First-principles data

We ran HSE06 on C4Ge2Pb3Sn3 (#25) (-1% axial strain in the [100] direction) and found that its calculated energy gap is 0.00 eV.

When Fe4Ni3 (I4/mmm) (-1.2% uniaxial strain along [001]) is calculated with PET-OMat-S (machine-learned potential), the energy relative to the unstrained structure is 0.887 meV atom⁻¹ and the axial stress under uniaxial loading (tensile positive) is -2.019 GPa.

When Co3Ge3MoSi (#1) (P = 5 GPa) is calculated with PBEsol, the DOS within ~0.2 eV of EF is 0.810 states/eV per atom.

When CdGe2MgRh8Zn4 (#139) is calculated with HISS, the mean atomic volume is 13.7 Å3/atom.

We ran r2SCAN on CdGa4As4Se (R3m) and found that its E_form is -0.49 eV per atom.

We ran HSE06 on Ti (#223) and found that its mean atomic volume is 18.0 Å3/atom. As measured, Ti (P63/mmc) has a volume of 17.66 Å³/atom (diffraction).

We ran LDA on Bi4InSe7 (#164) (-1% (0001) biaxial strain) (remark: doubtful: the average over energy may be far from the value at the Fermi level itself, and can even change the other way) and found that its DOS within ~0.4 eV of EF is 0.238 states/eV per atom.

We ran r2SCAN on wurtzite CdTe (#186) (remark: without LO-TO splitting) and found that its maximum zone-center phonon frequency (no LO-TO splitting) is 143 1/cm. Measurements on CdTe (F-43m) find a highest zone-centre phonon of 141 cm⁻¹ (Raman scattering).

When CaNb2O8Zr (#119) is calculated with SCAN+rVV10 (remark: doubtful: it includes the strain energy of another functional's geometry), the E_form is -3.23 eV per atom.

We ran PBEsol on Si2W (#63) and found that its mean atomic volume is 13.6 Å3/atom. Measurements on Si2W (I4/mmm) find a volume of 13.48 Å³/atom (diffraction).

We ran r2SCAN on AuMgPd2 (#131) (+1.5% axial strain in the [110] direction) and found that its unit-cell parameter a is 6.538 Å, its c-axis lattice parameter is 5.996 Å, its crystal density is 11.25 g/cc, its mean nearest-neighbor separation is 2.719 Å, its shortest Pd nearest-neighbour distance is 2.682 Å and its longest Pd–neighbour distance in the first coordination sphere is 3.373 Å.

When Ag2AlInO4 (#10) is calculated with SevenNet-0 (machine-learned potential), the isotropic shear modulus μ (Hill approximation) is 36.09 GPa, the E_VRH is 98.62 GPa, the ν_VRH is 0.366, the speed of sound (longitudinal, polycrystalline) is 5.114 km/s, the polycrystalline transverse sound velocity is 2.348 km/s and the θD^el is 331.9 K.